| crystal | symmetry | system | method | remark | result | experimental value |
|---|---|---|---|---|---|---|
| Ga6Te4SeS | Cm | sheet, 2 layers | N12 | - | mean electron effective mass 0.31 electron masses | - |
| Zn3Ga2Si3N8 | Cmm2 | Sb substituting for Zn (4-fold site), 1 in 6 | B3PW91 | doubtful: the moment doesn't fit the electron count, so bands are partly filled on this k-mesh | computed widest gap near the Fermi level 0.284 eV; computed gap between filled and empty levels 0.000 eV; net spin moment of the cell 0.500 μB; largest spin moment on one atom 0.226 μB | - |
| Ba2Ag | P-3m1 | Cd_Ag, site fraction 1/9 | DFT-r2SCAN | - | lattice constant a 4.855 Å; lattice constant c 7.823 Å; mean distance from the doped site to its 6 nearest neighbours 3.446 Å; change in volume per atom 1.245 % | - |
| AlTe | Fm-3m | - | DFT-r2SCAN | - | volume 24.9 Å³ per atom | - |
| GaAl2As3 | Pm | neutral V_As (site 1 of 6), 24-atom cell, chemical potentials of the pure elements | DFT-PBEsol | doubtful | formation energy 3.23 eV | - |
| CaLaSi2 | Cmcm | (001) slab, film 13.1 angstroms in thickness | r2SCAN+D3(BJ) | - | surface energy 1.17 J/m² | - |
| SrPd2Sb | Pnma | (010) slab, film 10.6 angstroms in thickness | r2SCAN+SOC | - | work function 3.61 eV | - |
| Y2Pt9Sb | P4/mmm | Ti substituting for Y, 1 in 4 | HSE03 | - | density of states within about 0.4 eV of the Fermi level 0.364 states/eV per atom | - |
| Ba2RhNi | R3m | (11-20) slab, film 8.5 angstroms in thickness | DFT-HSE06 | - | work function 2.41 eV | - |
| FeCoPt2 | I4/mmm | - | DFT-PBEsol | without LO-TO splitting | highest zone-center phonon frequency 258 cm⁻¹ | - |
| Sc3Mo4 | I4/mmm | (100) surface, 7.9 Å film | HISS | - | density of states within about 0.2 eV of the Fermi level 0.802 states/eV per atom | - |
| In3Se | R-3m | (10-10) slab, film 5.7 angstroms in thickness | DFT-HSE06 | doubtful | work function 3.87 eV | - |
| BaPd4B | Pnma | (001) surface, 17.9 Å film | DFT-HSE06 | doubtful: it includes the strain energy of another functional's geometry | surface energy 0.85 J/m² | - |
| BeCN2 | I-42d | (110) slab, film 10.9 angstroms in thickness | DFT-PBEsol | - | ionization potential 6.61 eV | - |
| BaMg5Pt2 | Immm | (010) slab, film 12.2 angstroms in thickness | DFT-PBEsol | - | surface energy 0.79 J/m² | - |
| FeNi3 | Fmmm | - | HISS | - | net magnetic moment 1.43 μB per atom | FeNi3 (Cu3Au type, Pm-3m): saturation moment per atom = 1.2 μB (ordered, approximate) |
| AgCl | R3m | - | WC | - | computed band gap 1.09 eV | AgCl (Fm-3m): band gap = 3.0 eV |
| Fe3Co | P4/nmm | - | EAM (force field) | - | elastic constant C44 123.3 GPa; Poisson's ratio (Hill average) 0.317; longitudinal speed of sound in a polycrystal 5.845 km/s; transverse speed of sound in a polycrystal 3.028 km/s; elastic Debye temperature 446.6 K | - |
| Ca2Cu8SbAs3 | Amm2 | - | DFT-PBEsol | - | computed band gap 0.00 eV | - |
| TiCoAl | I4mm | (100) slab, film 5.6 angstroms in thickness | DFT-r2SCAN | - | work function 3.65 eV | - |
| Cs2AgAuTe2 | P-6m2 | (11-20) slab, film 9.5 angstroms in thickness | DFT-r2SCAN | - | ionization potential 4.16 eV | - |
| ScCr5 | C2/m | - | DFT-r2SCAN | - | lattice constant a 9.431 Å; lattice constant b 2.902 Å; lattice constant c 5.880 Å; density 6.648 g/cm³; mean distance to the nearest neighbour 2.451 Å; β of the conventional cell 108.8 ° | - |
| HfTaSi | P4/nmm | (100) surface, 7.6 Å film | DFT-r2SCAN | - | mean distance to the nearest neighbour 2.688 Å; distance between the film's outermost nuclei 5.818 Å; shortest distance between two atoms 2.665 Å | - |
| chalcopyrite AgAlS2 | - | neutral V_Al, 40-atom cell, chemical potentials of the pure elements | TM | doubtful: it includes the strain energy of another functional's geometry | formation energy 5.66 eV | - |